Computed values

| formula | symmetry | case | theory | theoretical E_g (direct) [eV] | experiment |
|---|---|---|---|---|---|
| demicheleite-(Cl) (BiSCl) | Pnma | +3% biaxial strain in the (001) plane | r²SCAN+D4 | 2.057 | unstrained BiSCl (SbSI type, Pnma): band gap 1.89 eV |
| In2AlN3 | Imm2 | - | HSE06@PBE | 1.582 | - |
| LiGaO2 | P4/mmm | under uniaxial strain of +1.6% in the [001] direction | HSE06@PBE | 3.010 | LiGaO2 (Pna21): optical gap 5.6 eV (at an unstated temperature, on a sample made by ion exchange) |
| In2GaAlN4 | Pc | +1.6% biaxial strain in the (001) plane | HSE06@PBE | 1.801 | - |
| InSc2N3 | Immm | pressure: 6 GPa | DFT (PBE) | 1.635 | - |
| SrMn2O4 | Fddd | lattice parameters set to CaMn2O4 values | DFT (PBE) | 1.456 | - |
| tetragonal PbTiO3 | P4mm | - | hybrid DFT (HSE06) | 3.521 | - |
| defect stannite ZnIn2Se4 | I-42m | - | DFT (PBEsol) | 0.811 | ZnIn2Se4 (I-42m): band gap 2.0 eV (film, 295 K, optical absorption) |
| sphalerite (ZnS) | - | +0.75% (110) biaxial strain | HSE06@PBE | 3.296 | unstrained ZnS (β, F-43m): band gap 3.6 eV (0 K) |
| Mg2Cd2Se3Te | Cm | - | HSE06@PBE | 1.741 | - |
| Ga2Al3PSb4 | R3m | -1% (0001) biaxial strain | revTPSS | 0.230 | - |
| ordered Ge2.5Sn0.5N4 | Pm | +1% (100) biaxial strain | hybrid DFT (HSE06) | 2.617 | - |